Simulation summary

Cs₃GaBi₂ (space group Ibam, No. 72) by r2SCAN+rVV10 → occupied Bi 6s band center relative to the valence band maximum -10.00 eV, bismuth 6p occupation number per atom 4.1, occupied Bi 6p band center relative to the valence band maximum -1.13 eV
NbPt₁₂Zn₃ (space group P4/mmm, No. 123) by DFT-r2SCAN → real permittivity ε′ at 633 nm -4.9, optical dielectric constant (imaginary part, 633 nm) 38
NdVO₄ (space group I4₁/amd, No. 141) by DFT-r2SCAN → mean Bader effective charge Q_B of Nd 2.30 e, mean Bader effective charge Q_B of V 2.26 e, mean Bader effective charge Q_B of O -1.14 e
AgPbH₂Cl₈ (space group P1̄, No. 2) by r2SCAN+rVV10 → electron effective mass 17.00 m₀
LiBa2GaS4 (space group P21/m) by r2SCAN+rVV10 shifted to the HSE06 gap → direct absorption onset at α = 1 μm⁻¹ 3.99 eV, calculated absorption onset energy minus bandgap 0.93 eV, direct absorption onset at α = 10 μm⁻¹ 4.50 eV, direct absorption coefficient at 589 nm 0.00 per μm, ideal solar cell efficiency for a 0.5 μm thick absorber with direct absorption only 0.1 %
TaNbMo₆ (space group P4/mmm, No. 123) by DFT-r2SCAN → average QTAIM atomic volume of Ta 15.1 Å3, average QTAIM atomic volume of Nb 14.3 Å3, average QTAIM atomic volume of Mo 16.6 Å3
Bi₂O₂Te (space group I4/mmm, No. 139) by DFT-r2SCAN → electron effective mass 0.18 m₀ [experiment: Bi2O2Te (I4/mmm): electron mass = 0.1 m_e (nanostructure, in the basal plane, Shubnikov-de Haas oscillations)]
MnAuZn₂ (space group F4̄3m, No. 216) by DFT-r2SCAN → formation enthalpy -0.18 eV per atom
Ti₃Ta₂Co₂ (space group C2/m, No. 12) by DFT-r2SCAN → Co magnetic moment 0.55 μB
RuMo2Se4 (space group P-1) by DFT-r2SCAN → elastic stiffness constant C45 0.3 GPa, elastic stiffness constant C46 -0.5 GPa, elastic stiffness constant C56 -0.4 GPa
Zr₃Ni₄Bi₄ (space group I4̄2m, No. 121) by r2SCAN+SOC → r2SCAN gap with SOC 0.55 eV
Co₂CrGe Heusler alloy by DFT-r2SCAN → incompressibility 222 GPa